{"compound": "BeO", "space_group": "F-43m, no. 216", "observed": "BeO (wurtzite, P63mc): band gap 10.6 eV", "method": "DD-r²SCANH", "theoretical energy band gap [eV]": 10.81}
{"compound": "Hf2NiPt", "space_group": "P21/m", "system": "no spin", "method": "DFT (r2SCAN)", "theoretical energy band gap [eV]": 0.00}
{"compound": "Cu4SiAs3P5", "space_group": "P1", "method": "hybrid DFT (HSE06)", "net magnetization [μB/atom]": 0.00}
{"compound": "SnLi3", "space_group": "P3m1, no. 156", "method": "a learned potential, on a structure that the potential relaxed and DFT didn't", "V_MLIP (MLIP-relaxed geometry, not DFT-relaxed) [Å^3/atom]": 17.40, "E_f (MLIP energy and geometry, not DFT-relaxed) [eV/atom]": -0.421, "MLIP energy above competing phases (MLIP-relaxed structure, no DFT relaxation) [meV per atom]": 12}
{"compound": "Ba2CoNbO6", "space_group": "I4/mmm", "method": "r²SCAN+U", "maximum local magnetic moment [Bohr magnetons]": 2.98, "magnetisation μ0M [T]": 0.00, "energy gain of the FM state over the most stable alternative spin configuration [meV per magnetic atom]": -29}
{"compound": "PdSeS", "space_group": "P2_1/c, no. 14", "method": "DFT (r2SCAN)", "mass per unit volume [g cm⁻³]": 5.55, "energy relative to the most stable decomposition products [meV per atom]": 10, "cohesive energy (E_coh) [eV/atom]": 3.51}
{"compound": "Zr2YH7", "space_group": "I4_1md, no. 109", "method": "DFT (r2SCAN)", "net magnetization [μB/atom]": 0.00}
{"compound": "Bi2IrLu4", "space_group": "I4/mcm, no. 140", "method": "DFT (r2SCAN)", "remark": "the magnetic order is undecided", "net magnetization [μB/atom]": 0.10}